Within r2SCAN+rVV10, the (010) surface of orthorhombic silver(I) tricyanomethanide (AgC$_4$N$_3$) in No. 46 is found to have an electron affinity χ from a semilocal functional of 2.52 eV and a semilocal ionization energy of 6.19 eV.

The (010) surface of HgZn2Te3 in Cc was studied in r2SCAN+rVV10, where its electron affinity χ from a semilocal functional equals 4.13 eV and its semilocal ionization energy equals 5.21 eV.

Within r2SCAN+rVV10, the (010) surface of orthorhombic K$_2$SnTe$_2$ in No. 36 is found to have an electron affinity χ from a semilocal functional of 2.58 eV and a semilocal ionization energy of 3.98 eV.

Within r2SCAN+rVV10, the (100) surface plane of InGaAl₂O₆ in C2/c, #15 is found to have an electron affinity χ from a semilocal functional of 5.85 eV and a semilocal ionization energy of 8.34 eV.

Within r2SCAN+rVV10, the (001) surface of monoclinic Ag$_2$Ga$_2$TeSe$_3$ in No. 5 is found to have an electron affinity χ from a semilocal functional of 4.63 eV and a semilocal ionization energy of 5.45 eV.

The (11$\bar{1}$) surface of monoclinic Zn$_2$Si$_2$As$_3$P in No. 5 was studied in r2SCAN+rVV10, where its electron affinity χ from a semilocal functional equals 3.97 eV and its semilocal ionization energy equals 5.29 eV.

Within r2SCAN+U+rVV10, the (121) surface of perovskite gadolinium orthochromite is found to have an electron affinity χ from a semilocal functional of 2.82 eV and a semilocal ionization energy of 5.78 eV.

The (10$\bar{1}$0) surface of rhombohedral TlBiO$_3$ in No. 161 was studied in r²SCAN (remark: from the mean of two faces 0.5 eV apart), where its electron affinity χ from a semilocal functional equals 4.09 eV and its semilocal ionization energy equals 6.11 eV.

Within r2SCAN+rVV10, the (10$\bar{1}$1) surface of trigonal BaPb$_2$Cl$_6$ in No. 162 is found to have an electron affinity χ from a semilocal functional of 2.80 eV and a semilocal ionization energy of 6.80 eV.

The (010) surface of wurtz-stannite Cu$_2$CdSiSe$_4$ was studied in r2SCAN+rVV10, where its electron affinity χ from a semilocal functional equals 4.18 eV and its semilocal ionization energy equals 5.00 eV.

Within r2SCAN+rVV10, the (0001) surface of 2H-moly disulfide is found to have an electron affinity χ from a semilocal functional of 4.47 eV and a semilocal ionization energy of 5.48 eV. As measured, MoS2 (2H monolayer, P63/mmc) has an ionisation energy of 6.02 eV (monolayer, UPS). As measured, MoS2 (P63/mmc) has an electron affinity of 4 eV.

The (100) surface of orthorhombic tungsten dioxydifluoride (WO$_2$F$_2$) in No. 26 was studied in r2SCAN+rVV10, where its electron affinity χ from a semilocal functional equals 6.14 eV and its semilocal ionization energy equals 9.13 eV.

The (0001) surface of hexagonal DyHCl$_2$ in No. 194 was studied in r2SCAN+rVV10 (remark: 4f levels left out), where its electron affinity χ from a semilocal functional equals 2.73 eV and its semilocal ionization energy equals 7.43 eV.

The (100) surface of ZrSiO4 in I41/amd was studied in r2SCAN+rVV10, where its electron affinity χ from a semilocal functional equals 2.92 eV and its semilocal ionization energy equals 8.19 eV.

Within r2SCAN+rVV10, the (010) surface of monoclinic DyMg$_4$O(BO$_3$)$_3$ in No. 8 (remark: from the mean of two faces 1.0 eV apart; a learned potential puts a cut that couldn't be used 0.33 J/m² lower; the crystal distorts in a learned potential; 4f levels left out) is found to have an electron affinity χ from a semilocal functional of 2.29 eV and a semilocal ionization energy of 7.17 eV.

The (010) surface of monoclinic P$_2$Te$_2$O$_9$ in No. 9 was studied in r²SCAN (remark: a learned potential puts a cut that couldn't be used 0.10 J/m² lower), where its electron affinity χ from a semilocal functional equals 4.19 eV and its semilocal ionization energy equals 8.38 eV.